DFT results

crystal; expt.; functional; V/N [Å³/atom]
LT-TiPtGe; -; r2SCAN; 18
alpha-BeI₂; volume 34.29 Å³/atom (diffraction); rev-vdW-DF2; 34